We ran DFT-r2SCAN on Tl2Te5 in I4/m, no. 87 and found that its E_form is -0.1 eV per atom.
We ran SCAN on CuInAl in F-43m and found that its volume is 18 Å3/atom.
When TaWMo3P5 in P3m1 is calculated with PET-OMAD-S (machine-learned potential), the E_form is -0.8 eV per atom.
When In3V3N8 in Pm, no. 6 is calculated with DFT (LDA), the calculated VBM–CBM gap is 1.2 eV.
As measured, K2S (Fm-3m) has a density of 1.81 g/cm³ (cubic, 298 K) and a = 7.39 Å (fluorite, X-ray diffraction). We ran DFT (LDA) on antifluorite dipotassium sulfide and found that its mass density is 1.962 g/cm³, its average nearest-neighbor distance is 3.118 Å, its lattice constant a is 7.200 Å and its average K-site bond length (4 nearest neighbors) is 3.118 Å.
We ran SevenNet-0 (machine-learned potential) on Ta2V3Si in P6_3/mmc, no. 194 ((0001) in-plane biaxial strain of +4.5%) and found that its E_strained − E_unstrained is 42.06 meV/atom and its mean in-plane stress σ_∥ (positive = tensile) is 9.363 GPa.
We ran DFT (LDA) on RuNi2 in Amm2, no. 38 and found that its mass density is 10.79 g/cm³, its average nearest-neighbor distance is 2.475 Å, its lattice constant a is 4.024 Å, its b is 2.556 Å, its unit cell dimension c is 13.08 Å and its average Ni-site bond length (12 nearest neighbors) is 2.509 Å.
We ran DFT-PBE on YAs in Fm-3m (on the lattice of YSb) and found that its electronic density of states near the Fermi level (within about 0.2 eV) is 0.086 states/eV per atom, its polycrystalline shear modulus in the Voigt-Reuss-Hill approximation is 32.07 GPa, its Young's modulus (Voigt–Reuss–Hill average) is 72.64 GPa, its second-order elastic constant C11 is 67.90 GPa, its second-order elastic constant C12 is 15.45 GPa and its second-order elastic constant C44 is 36.69 GPa.
We ran PBEsol0 on Mg2Zn2S3Se in P3m1, no. 156 and found that its calculated smallest direct gap is 3.599 eV.
When TaSbV2O10 in P4 (-1.6% biaxial strain in the (001) plane) is calculated with PET-OMat-S+D3(BJ) (machine-learned potential), the volume is 13 Å3/atom.
When Co3NiSi4 in R3, no. 146 (+2.4% strain applied along the [0001] axis) is calculated with DFT (LDA), the electronic density of states near the Fermi level (within about 0.2 eV) is 0.393 states/eV per atom, the E_strained − E_unstrained is 5.700 meV/atom and the σ_uniaxial (tensile > 0) is 7.242 GPa.
When delta′-niobium mononitride (ε = +1.6% along [1-100], all other strain components zero) is calculated with LAK, the electronic density of states near the Fermi level (within about 0.2 eV) is 0.296 states/eV per atom and the ⟨v_F⟩ is 4.170 10⁵ m/s.
We ran DFT-PBE on TaNb2N3 in C2/m, no. 12 (2.5 GPa) and found that its longest N bond length in the first coordination shell is 2.284 Å and its ΔV/V is -0.793 %.
When GaBP2 in R3m, no. 160 ((0001) in-plane biaxial strain of +1.6%) is calculated with DFT-PBE, the strain perpendicular to the (0001) plane is -0.515 %.
When Hf6ZrTaN8 in Fmm2 is calculated with MACE-MPA-0 (machine-learned potential) (remark: without LO-TO splitting), the highest optical phonon frequency at Γ is 593 1/cm.
We ran DFT-PBE on SiGe11 in P3m1, no. 156 (-1.5% strain applied along the [11-20] axis) and found that its volume is 23 Å3/atom.
When fluorite-type Al2Cu is calculated with DFT-PBEsol, the lowest zone-centre optic mode frequency (negative when imaginary) is 267.4 1/cm.
As measured, SrNbO3 (Pm-3m) has a = 4.02 Å (cubic perovskite). When cubic perovskite SrNbO3 in Pm-3m, no. 221 is calculated with DFT-PBEsol, the lattice constant a is 4.019 Å, the mass density is 5.845 g/cm³, the average nearest-neighbor distance is 2.176 Å and the closest interatomic contact involving niobium is 2.010 Å.
When ScTaO4 (scandium tantalate) in P-4m2, no. 115 (4.5 GPa) is calculated with DFT-PBEsol, the lattice constant a is 3.463 Å, the unit cell dimension c is 5.080 Å, the mass density is 7.902 g/cm³ and the average nearest-neighbor distance is 2.009 Å.
When MoSSe in P63mc is calculated with GFN1-xTB (tight binding) (remark: doubtful: it relaxed to a cell whose proportions differ from the given one's by over 8%), the volume is 19 Å3/atom.
When L12 Mg3In in Pm-3m is calculated with DFT-PBE, the electronic density of states near the Fermi level (within about 0.2 eV) is 0.408 states/eV per atom, the ⟨v_F⟩ is 10.46 10⁵ m/s, the polycrystalline shear modulus in the Voigt-Reuss-Hill approximation is 18.81 GPa, the Young's modulus (Voigt–Reuss–Hill average) is 48.72 GPa, the second-order elastic constant C11 is 63.82 GPa and the second-order elastic constant C12 is 27.40 GPa.
When W3C (tritungsten carbide) in Pnma, no. 62 (constrained to the Cr3C lattice) is calculated with WC, the electronic density of states near the Fermi level (within about 0.4 eV) is 0.390 states/eV per atom.
We ran PBE+D3 on trigonal tellurium and found that its lowest zone-centre optic mode frequency (negative when imaginary) is 79.43 1/cm.
When KYHf2Se6 in Amm2, no. 38 is calculated with DFT-PBEsol, the volume is 28 Å3/atom.